First-principles data

| Compound | Space group | System | experimental value | Functional | Calculated band gap [eV] |
|---|---|---|---|---|---|
| MnNi3Li2O8 | R-3m | - | - | r2SCAN meta-GGA | 0.00 |
| YBaLiSe3 | P2_1/m | - | - | G0W0 with spin-orbit coupling | 2.84 |
| V7Li2O9 | P-1 | - | - | r2SCAN meta-GGA | 0.00 |
| cadmium polonide | F-43m | - | - | r²SCAN+rVV10 | 0.00 |
| K2S2O7 | C2 | - | - | DFT (PBE) | 4.99 |
| CrAgF5 | P2/m | - | - | r²SCAN+U | 0.86 |
| CuBa2TeO6 | I4/mmm | - | - | HSE06 hybrid DFT | 2.96 |
| beryllium metaphosphate | P4_32_12 | - | - | HSE06 hybrid DFT | 8.03 |
| Ca3Mg5Si4O16 | Pm | - | - | DD-r²SCANH | 8.65 |
| Tl4TeO5 | P4_1 | - | - | DD-r²SCANH with spin-orbit coupling | 2.16 |
| NiCs2P2 | Cmcm | - | - | HSE06 hybrid DFT | 1.59 |
| Li2CaSiSe4 | I-4 | - | - | HSE06 hybrid DFT | 3.63 |
| PtLaSi | I4_1md | - | band gap 0 eV (tI12, a metal, no gap) | DFT (PBE) | 0.00 |
| NbKrBr5 | P-1 | spin-paired calculation | - | r²SCAN+rVV10 | 1.75 |
| NiFeP | P-62m | - | - | r2SCAN meta-GGA | 0.00 |
| ordered Na1.75Li0.25O | P-43m | - | - | HSE06 hybrid DFT | 3.73 |
| rubidium hexafluorozirconate | P-3m1 | - | - | r2SCAN meta-GGA | 7.61 |
| Zn3LiRbS4 | I-4m2 | - | - | HSEsol | 1.13 |
| CaKSb | F-43m | - | - | r²SCANh | 2.36 |
| antiperovskite ZnNi3N | - | - | band gap 0 eV (perovskite, a metal, no gap) | r2SCAN meta-GGA | 0.00 |
| RhLiSe2 | P3m1 | - | - | r2SCAN meta-GGA | 1.02 |
| Ba2MgF6 | I4/mmm | - | - | an optimally tuned hybrid with spin-orbit coupling | 11.54 |
| K2PbO2F2 | I4/mmm | - | - | HSE06 hybrid DFT | 0.13 |
| anatase titanium dioxide | - | - | band gap 3.2 eV (anatase) | an optimally tuned hybrid | 3.82 |
| CaIrO3-type sodium magnesium fluoride | - | - | - | HSE06 hybrid DFT | 9.10 |
| BaAuI | Pnma | - | - | HSE06 hybrid DFT | 1.56 |
| beta-cobalt pyroarsenate | - | - | - | r²SCAN+U | 2.91 |
| VNaH4 | P4/nmm | - | - | r2SCAN meta-GGA | 0.00 |
| Hf5Bi2S13 | C2/m | - | - | HSE06 hybrid DFT | 1.97 |
| MgSO4 | Cmcm | - | - | an optimally tuned hybrid | 10.10 |
| MoFe3O6 | P-1 | - | - | r²SCAN+U | 0.51 |
| PbPdO4 | P2/m | - | - | r2SCAN meta-GGA | 0.56 |